Computed values

Crystal & Space group & Case & Theory & Remark & Calculated energy band gap [eV] & observed \\
\hline
CrWSi$_4$ (100) & Cmmm & t$_{film}$ = 4.5 Å & DFT (PBE) & doubtful & 0.00 & - \\
Cd$_3$TeSe$_2$ & Cm & - & HSE06@PBE & - & 1.06 & - \\
Sb$_2$S$_3$ & R$\bar{3}$m & two-dimensional (2D) nanosheet, 1L nanosheet & DFT-LDA & - & 0.65 & bulk Sb2S3 (Pnma): band gap 1.78 eV (direct) \\
ZnMgSr$_4$N$_4$ & Cmmm & - & DFT-LDA & doubtful: the gap is so narrow that the bands may be crossed or inverted & 0.09 & - \\
3R-MoSe$_2$ & - & two-dimensional (2D) nanosheet, 5 monolayers & HSE06@PBE & - & 1.19 & MoSe2 (3-layer polytype, R3m): optical gap 1.4 eV (nanostructure, 2 layers, 4 K, photoluminescence) \\
zincblende GaP (110) & F$\bar{4}$3m & t$_{film}$ = 7.8 Å & r2SCAN meta-GGA & - & 1.55 & bulk GaP (zinc blende, F-43m): band gap 2.26 eV (indirect) \\
Sn$_3$Ge$_5$S$_4$Se$_4$ & Pm & two-dimensional (2D) nanosheet, 2 monolayers & PBE0@PBE & - & 1.56 & - \\
Ge$_2$SbAlSe$_5$ & P3m1 & - & rev-vdW-DF2 & - & 0.27 & - \\
layered LiMoO2 & R-3m & (11-20) surface, 5.5 Å film & DFT (PBE) & doubtful: the gap is so narrow that the bands may be crossed or inverted & 0.14 & - \\
B$_2$AlN$_3$ (100) & I$\bar{4}$m2 & t$_{film}$ = 5.4 Å & PBE0@PBE & - & 4.38 & - \\
ZnCdTe$_2$ (010) & Cm & t$_{film}$ = 6.6 Å & HSE06@PBE & doubtful: the k-points may have missed a band edge, or a crossing of bands & 2.34 & - \\
zircon-type LuPO$_4$ (110) & I4$_1$/amd & t$_{film}$ = 9.6 Å & HSE06@PBE & - & 6.53 & bulk LuPO4 (I41/amd): optical gap 8.6 eV (host exciton creation energy) \\
GeHfO4 & Cmmm & (100) surface, 9.8 Å film & WC & - & 0.51 & - \\
ReSTe & F$\bar{4}$3m & - & RPBE & doubtful: the gap is so narrow that the bands may be crossed or inverted & 0.09 & - \\
In$_2$TeS & Pmn2$_1$ & - & HSE06@PBE & - & 0.69 & - \\
Ti$_2$CaSrO$_6$ & P4/mmm & - & DFT (PBEsol) & - & 1.76 & - \\
ZrHfCo$_4$Si$_4$ & C2/m & - & DFT (PBEsol) & - & 0.00 & - \\
BiSbSe$_3$ & Cm & - & HSE06@PBE & doubtful: the step to a band edge, which was taken from another method's bands, may not hold here & 0.60 & - \\
Sn$_3$CSi$_{12}$ & I$\bar{4}$m2 & - & DFT (PBE) & - & 0.00 & - \\
MoW$_2$S$_6$ & Cm & - & HSE06@PBE & - & 1.35 & - \\
WS2 & P63/mmc & sheet, 4 layers & DFT-LDA & - & 0.98 & WS2 (monolayer, P63/mmc): optical gap 1.97 eV (monolayer, photoluminescence) \\
Pt$_4$SeS$_7$ & P3m1 & - & DFT-LDA & - & 0.00 & - \\
antiperovskite Ca$_3$NBi & Pm$\bar{3}$m & - & PBE+D4 & - & 0.29 & - \\
AlF$_3$ & Pm$\bar{3}$m & - & DFT (PBE) & - & 7.51 & AlF3 (R-3c): band gap 11.0 eV (approximate value) \\